Task: estimate the LDA result for ordered GaP0.5As0.5 (P3m1).
Answer: Hill-averaged shear modulus G_H 49.96 GPa, isotropic Young's modulus in the Voigt–Reuss–Hill (VRH) scheme 124.5 GPa, c11 155.4 GPa, c12 52.37 GPa and c13 34.67 GPa

Q: What does PBE+D3 give for SiO2 (P6222) (+1% uniaxial strain along [0001], other dimensions held) (remark: doubtful)?
A: The hole effective mass m_h* harmonically averaged over directions is 2.590 mₑ.

Task: estimate the LDA result for MgZnO2 (P3m1) (+3% biaxial strain in the (0001) plane).
Answer: static dielectric constant 8.1

Q: What does PBEsol give for ordered TaW0.5Mo0.5P2 (Pm)?
A: The DOS near E_F (about ±0.2 eV) is 0.468 states/eV per atom.

Q: What does PET-OMat-S (machine-learned potential) give for ordered Hg0.5Zn0.5S0.5Te0.5 (R3m)?
A: The cell volume per atom is 28.2 Å³/atom.

Q: What does PBE give for ordered ZnGa0.5Al1.5O4 (Cm) (-3% uniaxial strain along [001])?
A: The conduction-band effective mass is 0.30 mₑ.

Task: estimate the PBE result for rock-salt TiN (Fm-3m) (+1.2% biaxial strain in the (001) plane) (remark: without LO-TO splitting).
Answer: highest-frequency Γ mode without LO–TO splitting 517 cm^-1

Task: estimate the PBE+U result for Ba2Mn5Ge3O18 (P-6).
Answer: highest spin moment of any atom 3.250 Bohr magnetons

Q: What does PBEsol give for alpha-LiAlO2 (-2.4% biaxial strain in the (0001) plane)?
A: The calculated band gap E_g is 6.93 eV.

Q: What does PBEsol give for a sheet of GeBi2Se2Te2?
A: The electron affinity (EA) is 4.96 eV.

Task: estimate the HSE06 result for a two-dimensional structure of CrTe2.
Answer: highest spin moment of any atom 3.223 Bohr magnetons

Measurements on GaTe (C2/m) find a volume of 29.94 Å³/atom (diffraction).
Task: estimate the r2SCAN+D3(BJ) result for GaTe (R3m).
Answer: cell volume per atom 30.4 Å³/atom

Task: estimate the r²SCAN result for a two-dimensional structure of SiP (-2% biaxial strain in its plane).
Answer: electron affinity (EA) 3.83 eV

Task: estimate the SevenNet-0 (machine-learned potential) result for Sr2TiBiO6 (P4/mmm).
Answer: Hill-averaged shear modulus G_H 68.90 GPa, isotropic Young's modulus in the Voigt–Reuss–Hill (VRH) scheme 177.0 GPa, c11 226.0 GPa, c12 105.9 GPa, c13 76.04 GPa and c33 264.3 GPa

Experimentally, AlN (P63mc) has a band gap of 6.2 eV (wurtzite, 300 K, direct).
Q: What does HSE06@PBE give for 2H-AlN?
A: The calculated band gap E_g is 5.54 eV.

Task: estimate the HSEsol result for a two-dimensional structure of ZrSSe.
Answer: calculated band gap E_g 1.28 eV

Task: estimate the PBEsol result for Li2NbBiO6 (R3).
Answer: conduction-band effective mass 0.63 mₑ

Task: estimate the rev-vdW-DF2 result for In2AlB3P6 (P-6).
Answer: cell volume per atom 20.7 Å³/atom

Q: What does Stillinger-Weber (force field) give for CdZn4S5 (I-4m2) (remark: without LO-TO splitting)?
A: The highest-frequency Γ mode without LO–TO splitting is 464 cm^-1.

Task: estimate the GW (G₀W₀@PBE) result for AlNbO4 (P-4m2) (on the lattice of ScNbO4).
Answer: calculated lowest direct band-gap energy E_dir 3.082 eV

Q: What does PET-OMat-S (machine-learned potential) give for Pb2CdAs2 (Cmc21) (+1.5% shear strain between [100] and [001])?
A: The strain energy is 0.302 meV atom⁻¹ and the shearing stress is 0.217 GPa.

Q: What does GFN1-xTB (tight binding) give for AlInGa4P4As2 (Cm) (+2% biaxial strain in the (100) plane, other dimensions held)?
A: The strain energy is 8.996 meV atom⁻¹ and the mean in-plane stress (negative in compression) is 2.986 GPa.

Q: What does PBE give for ordered PdGe0.5Si0.5 (P4/mmm)?
A: The formation energy is -0.28 eV atom⁻¹.

Task: estimate the PET-OMAD-S (machine-learned potential) result for In5AlSb6 (P3m1) (on the lattice of Ga5AlSb6) (remark: without LO-TO splitting).
Answer: highest-frequency Γ mode without LO–TO splitting 358 cm^-1